DFT results

Compound	Symmetry	System	Theory	Remark	Result	observed
La₃Cu₃Sb₄	#220	-	r²SCAN+rVV10	-	mean atomic volume 23.8 Å³/atom	-
CaPbMgTe3	C2/m	-	DFT (r2SCAN)	-	magnetization M 0.00 μ_B/atom	-
Li₃InV₂O₈	#12	-	DFT (r2SCAN)	-	calculated E_g 3.57 eV	-
YBe₂F₇	#205	-	DFT (PBEsol)	-	calculated E_g 7.72 eV	-
(116) Mg₃In₄Ga surface	#139	-	DFT (r2SCAN)	-	surface energy 0.53 J m-2	-
La₄CuSb₄	#115	-	DFT (r2SCAN)	-	mean atomic volume 31.8 Å³/atom	-
PrZnAsO	#129	-	DFT (r2SCAN)	4f levels left out	calculated E_g 1.11 eV	band gap 1.9 eV (optical)
Y₂MgCu₂	#127	-	DFT (r2SCAN)	-	mean atomic volume 21.6 Å³/atom	volume 21.76 Å³/atom (diffraction)
Cu₂ThTi₂O₇	#58	-	hybrid DFT (HSE06)	-	magnetization M 0.00 μ_B/atom	-
Sc5Ge3	P63/mcm	-	DFT (r2SCAN)	-	magnetization M 0.00 μ_B/atom	-
NiPdAlGe2	P3m1	-	DFT (r2SCAN)	-	formation energy -0.23 eV per atom	-
CaB2O4	I-4	(100) surface	DFT (r2SCAN)	may be polar	surface energy 3.17 J m-2	-